Simulation summary

According to PET-MAD-S 1.6+D3(BJ) (machine-learned potential), chalcopyrite AgGaS2 in I-42d (+2.4% biaxial strain in the (100) plane) has a V/N of 21.4 Å³/atom. In the lab, unstrained AgGaS2 (I-42d) shows a volume of 21.15 Å³/atom (diffraction).
According to PET-OMat-S (machine-learned potential), CsTiSe2 in C2/c has a V/N of 37.5 Å³/atom.
According to PBEsol, Ni2Al3 in I4/mmm has a V/N of 12.5 Å³/atom.
According to PBEsol, MnGaGe in #129 (+1% biaxial strain in the (001) plane) has a V/N of 14.8 Å³/atom.
At the PBEsol+D3(BJ) level, δ-AuSn in #194 (-1% biaxial strain in the (0001) plane) shows a V/N of 21.5 Å³/atom. Experimentally, unstrained AuSn (P63/mmc) has a volume of 22.35 Å³/atom (diffraction).
At the SevenNet-l3i5+D3(BJ) (machine-learned potential) level, geikielite (MgTiO3) in #148 shows a V/N of 10.3 Å³/atom. Experimentally, it has a volume of 10.26 Å³/atom (diffraction).
According to PBEsol, IrMn in P4/mmm has a V/N of 12.7 Å³/atom. When it is measured, the volume is 13.53 Å³/atom (diffraction).
According to PBEsol, CuSn2Sb3 in #9 (at 2 GPa) has a V/N of 30.1 Å³/atom.
At the HSE06 level, Ba2In6Cd in #164 shows a V/N of 29.9 Å³/atom.
At the PBEsol level, MnCo2Pt5Ni2 in #10 shows a V/N of 13.1 Å³/atom.
At the PBEsol level, AlW7 in #123 shows a V/N of 15.5 Å³/atom.
According to r2SCAN, HfPdNiAl in P63mc has a V/N of 15.5 Å³/atom.
According to GFN1-xTB (tight binding), Ge3Si2C in #156 has a V/N of 19.3 Å³/atom.
At the vdW-DF3-opt2 level, CaCu2Al in #166 shows a V/N of 18.7 Å³/atom.
According to PBEsol, ordered Mg0.5Hg0.5S0.25Se0.75 in #160 (-1.5% uniaxial strain along [1-100]) has a V/N of 26.5 Å³/atom.
At the r2SCAN level, Mg2ZrGeO6 in #146 shows a V/N of 10.5 Å³/atom.
At the MACE-MPA-0 (machine-learned potential) level, Hf2NbMn3 in #166 shows a V/N of 15.8 Å³/atom.
According to PBEsol, ordered RbMg0.5Hg0.5F3 in #225 has a V/N of 15.7 Å³/atom.
According to rev-vdW-DF2, Hf2SnSSe5 in #156 has a V/N of 25.0 Å³/atom.
According to EAM (force field), Ta5W3 in P4/mmm (-0.8% uniaxial strain along [001]) has a V/N of 17.0 Å³/atom.
At the PET-MAD-S 1.6+D3(BJ) (machine-learned potential) level, KTaN2 in #227 shows a V/N of 21.5 Å³/atom.
According to SevenNet-l3i5 (machine-learned potential), GdAgOSe in #129 has a V/N of 19.0 Å³/atom.
At the LDA level, N in #194 (-2% biaxial strain in the (0001) plane) shows a V/N of 17.1 Å³/atom.
At the PBEsol level, Ru3Rh2NiAl2 in #123 shows a V/N of 13.0 Å³/atom.
According to PET-MAD-S 1.6 (machine-learned potential), Ta in #229 has a V/N of 18.1 Å³/atom. In the lab, it shows a volume of 18.06 Å³/atom (diffraction).
According to SevenNet-l3i5 (machine-learned potential), ordered InGaS0.5Te2.5 in #8 has a V/N of 33.8 Å³/atom.
At the r2SCAN level, BaCaPCl in #160 shows a V/N of 30.4 Å³/atom.
At the PET-OMAD-S+D3(BJ) (machine-learned potential) level, P in #166 (+1.2% uniaxial strain along [0001]) shows a V/N of 19.4 Å³/atom. Experiment gives unstrained P (Cmce) a volume of 19.03 Å³/atom (293 K, diffraction).
At the r2SCAN level, CoPd5 in #155 (-3% biaxial strain in the (0001) plane) shows a V/N of 14.1 Å³/atom.
According to PET-OMAD-S (machine-learned potential), HfRuRhIn in P-43m has a V/N of 16.2 Å³/atom.
According to PBEsol, Sn2GePb in P-6m2 has a V/N of 33.1 Å³/atom.
At the r2SCAN level, CsVCl3 in #194 (+0.5% biaxial strain in the (0001) plane) (remark: doubtful: the run may have ended in a false, metastable or unconverged electronic or spin state) shows a V/N of 27.1 Å³/atom. In experiments on unstrained CsVCl3 (P63/mmc), the volume is 27.28 Å³/atom (diffraction).